crystal	space group	system	measured	method	calculated energy band gap [eV]
Li3ScSe6Ti2	#12	-	-	HSE06 hybrid DFT	1.35
Ag4O5Te	#15	-	-	GW (G0W0 from HSE06)	1.65
Cl15RuZr6	#229	-	-	HSE06 hybrid DFT	0.15
O6Ra2RuSr	#225	-	-	HSE06 hybrid DFT	1.11
chalcopyrite AgGaSe2	I-42d	on the r2SCAN structure	band gap 1.85 eV (chalcopyrite)	G0W0 from r2SCAN	1.66
Li4Pu3S8Ti	#12	-	-	HSE06 hybrid DFT	1.55
AuO3Sb	#12	-	-	GW (G0W0 from HSE06)	1.66
CaMn2AsO4	C2	-	-	HSE06 hybrid DFT	2.18
NiSnOS	P-1	-	-	r2SCAN meta-GGA	0.63
CeF8Na2Y	#119	-	-	HSE06 hybrid DFT	4.73
B3CeH12	#226	-	-	r2SCAN meta-GGA	1.14
HfO4Ti	#119	-	HfO4Ti (orthorhombic, Pbcn): optical gap 3.42 eV (film, as deposited, indirect allowed transition, XPS Hf:Ti 0.48:0.52, optical absorption)	GW (G0W0 from r2SCAN)	3.80
Ag2BaSe4Sn	#23	-	band gap 1.42 eV (orthorhombic)	GW (G0W0 from r2SCAN)	1.16
kesterite Cu2GeS4Zn	-	on the r2SCAN structure	optical gap 1.85 eV (kesterite, powder, 298 K, direct-transition Tauc plot, synthesized with 5% sulfur excess, diffuse reflectance)	G0W0 from r2SCAN, plus r2SCAN's shift by spin-orbit coupling	1.85
AlCuS4Zn2	#121	-	-	GW (G0W0 from r2SCAN)	3.31
CaCo2O4	Pnma	-	-	GW (G0W0 from r2SCAN)	2.10
Cu2Se4SiZn	#82	-	Cu2Se4SiZn (wurtz-stannite, Pmn21): band gap 2.15 eV (indirect, E perpendicular to c, extrapolated to 0 K)	GW (G0W0 from r2SCAN)	1.96
Cu2HgS2Se2Si	#42	-	-	GW (G0W0 from r2SCAN)	1.22
AgGaO2	#33	-	band gap 2.2 eV (powder)	GW (G0W0 from r2SCAN)	2.32
IrO6RhSr	#149	-	-	HSE06 hybrid DFT	1.02
half-Heusler ZrNiSn	F-43m	on the r2SCAN structure	band gap 0.46 eV (activation of high-temperature resistivity)	G0W0 from r2SCAN	0.72
CoInPaS3	#63	-	-	HSE06 hybrid DFT	0.84
chalcopyrite CuGaS2	-	on the r2SCAN structure	band gap 2.4 eV (chalcopyrite, 300 K)	G0W0 from HSE06	2.51
CuInSe2	P-4m2	-	CuInSe2 (chalcopyrite, I-42d): band gap 1.02 eV (300 K)	GW (G0W0 from HSE06)	0.94
AuBa2CaO6	#225	-	-	HSE06 hybrid DFT	0.17
K2AmO3	C2/m	-	-	HSE06 hybrid DFT	2.20
daubréelite (Cr2FeS4)	-	-	-	HSE06 hybrid DFT	1.64
AgGeP3Si	#8	-	-	GW (G0W0 from HSE06)	0.58
Ag2Ni2O6Sb	#12	-	-	HSE06 hybrid DFT	0.54
Cl9Cu2NiRb3	#164	-	-	HSE06 hybrid DFT	1.06
K5O6U	#12	-	-	HSE06 hybrid DFT	1.12
FeP4Si4	#1	-	band gap 1.18 eV (powder, diffuse reflectance)	GW (G0W0 from r2SCAN)	1.41